Compound; Symmetry; System; Theory; Remark; Work function [eV]; expt.
Cu₂TlSe₂ (100) surface; I4/mmm; 3.8 Å thick; PBE; -; 4.85; -
Pt₃Te₂; I4/mmm; ultrathin sheet, N = 4 layers; rev-vdW-DF2; -; 3.46; -
Ag2Cu2Al; R3m; (11-20) surface, 8.4 Å film; PBEsol; -; 4.39; -
MoPt2; -; (001) film, about 12 Å thick, with Pd for the outermost Pt; optB88-vdW; -; 5.34; -
TiTaAl₄ (010) surface; Amm2; 3.9 Å thick; PBEsol; -; 4.22; -
Cu2Al3; Immm; (001) surface, 6.9 Å film; PBEsol; -; 3.99; -
HfTaNbC₃ (112̄0) surface; P3m1; 8.0 Å thick; PBEsol; -; 3.80; -
delta1-MoN (112̄0) surface; -; 5.7 Å thick; r2SCAN; -; 4.40; MoN (phase not stated): work function 5.33 eV (capacitor top electrode material)
TaSeS; -; ultrathin sheet; PBEsol; -; 5.69; -
Cu; -; thin (110)-oriented layer, ≈9 Å thick, Cu → Au substitution at the outermost Cu sites; r2SCAN; -; 4.80; -
HfSn₂S₅Se; -; point defect P_{S} (site 3 of 5) in a sheet, x_P = 6.67%; PBEsol; doubtful; 6.23; -
C; R3̄m; ultrathin sheet, number of layers: 1; LDA; doubtful; 4.48; C (graphene, P63/mmc): work function 4.34 eV (monolayer, film)
1T-TiSe₂; -; ultrathin sheet, number of layers: 1; LDA; -; 5.45; -
B1 HfC (001) surface; -; 13.9 Å thick; PBEsol; -; 4.19; HfC (Fm-3m): work function 3.3 eV (approximate value)
CdI2-type PdTe₂ (101̄0) surface; -; 10.6 Å thick; PBEsol; -; 4.85; -
L12 TaCo₃ (111) surface; -; 4.1 Å thick; MS2; -; 4.94; -